Computed values

When a 2D sheet of Bi₂SeTe₂ is calculated with PBE, the calculated minimum vertical band gap is 1.208 eV.
We ran PBEsol on niobium tantalum carbide (NbTaC₂) in P4/mmm and found that its mean density of states in a window of roughly ±0.2 eV centred on E_F is 0.330 states/eV per atom and its average Fermi velocity is 8.757 10⁵ m/s.
When lanthanum manganese silicide (LaMn₃Si₂) in P6/mmm is calculated with PBEsol, the magnetization M is 0.90 Bohr magnetons per atom.
When thallium silver selenide (TlAgSe) in P4/mmm (at p = 15 GPa) is calculated with r2SCAN, the mean density of states in a window of roughly ±0.2 eV centred on E_F is 0.328 states/eV per atom.
We ran GLLB-SC on scandium gallium nitride (Sc₂GaN₃) in C2/m and found that its hole effective mass (harmonic mean over directions) is 0.660 m_0.
When CdZn9 in Amm2 (+0.75% biaxial strain in the (001) plane) is calculated with r2SCAN, the average in-plane stress (tensile positive) is 0.941 GPa.
When Ga4PAs3 in R3m is calculated with GFN1-xTB (tight binding), the average volume per atom is 23.6 A^3/atom.
We ran MACE-MPA-0 (machine-learned potential) on Ca₈Sb₄OH₂ in I4/mmm and found that its average volume per atom is 24.4 A^3/atom.
When Ge₃Si₃N₈ in R-3m is calculated with PW91, the calculated minimum vertical band gap is 2.633 eV.
We ran rev-vdW-DF2 on YAl₃B₂N₆ in Cm and found that its average volume per atom is 10.7 A^3/atom.
When silver copper oxide (AgCuO) in Cmme (uniaxial [001] strain of +3.6%, laterally clamped) is calculated with PBE (remark: doubtful), the uniaxial normal stress (compression negative) is 2.347 GPa.
We ran r2SCAN+rVV10 on Se₂S in C2 (-1% (001) biaxial strain) and found that its calculated minimum vertical band gap is 1.563 eV.
We ran PBE+U on Cs₂CrGe₃O₉ in P-1 and found that its formation energy is -2.11 eV atom⁻¹.
When Ag2HgTiO4 in P-3m1 is calculated with MACE-MPA-0 (machine-learned potential), the formation energy is -1.07 eV atom⁻¹.
When Na₆AsPO₈ in P23 (at p = 7.5 GPa) is calculated with HSE06@PBE, the calculated bandgap is 5.77 eV.
We ran WC on PdInSn₂ intermetallic in P-3m1 and found that its calculated bandgap is 0.00 eV.
When AgBiTeCl₂ in Cmcm is calculated with LDA, the hole effective mass (harmonic mean over directions) is 1.017 m_0.
When Fe3Co4PtPd4 in Pmm2 is calculated with MACE-MPA-0 (machine-learned potential), the average volume per atom is 13.4 A^3/atom.
When gold phosphide (Au₂P₃) in C2/m (under uniaxial strain of +1.5% in the [001] direction) is calculated with PET-OMat-S (machine-learned potential), the average volume per atom is 19.5 A^3/atom. In experiments on unstrained Au2P3 (C2/m), the volume is 18.77 Å³/atom (diffraction).
When rubidium indium scandium fluoride (Rb₂InScF₆) in Fm-3m is calculated with vdW-DF-C09 (remark: doubtful: it includes the strain energy of another functional's geometry), the formation energy is -3.36 eV atom⁻¹.
We ran PBEsol on cubic SrTiO3 in Pm-3m (-2% uniaxial strain along [001]) and found that its calculated density is 5.208 g/cm^3, its mean NN distance is 2.093 Å, its shortest Sr–X distance (X in the first shell) is 2.734 Å, its longest Sr–X distance (X = first-shell neighbor) is 2.768 Å and its average strain perpendicular to the loading direction is 0.479 %. Experimentally, unstrained SrTiO3 (perovskite, Pm-3m) has a density of 5.12 g/cm³ (from unit-cell volume).
When K₄SrSe₂I₂ in P4/mmm is calculated with PBEsol, the C11 is 15.03 GPa, the C12 is 15.11 GPa, the C13 is 9.09 GPa, the C33 is 14.85 GPa and the C44 is 2.49 GPa.
When lithium bismuth tungsten oxide (LiBiWO₆) in Imma is calculated with PET-MAD-S 1.6+D3(BJ) (machine-learned potential), the average volume per atom is 15.7 A^3/atom.
When Pb₂SnSe₂Te in I4mm is calculated with PBE0@PBE, the calculated minimum vertical band gap is 0.581 eV.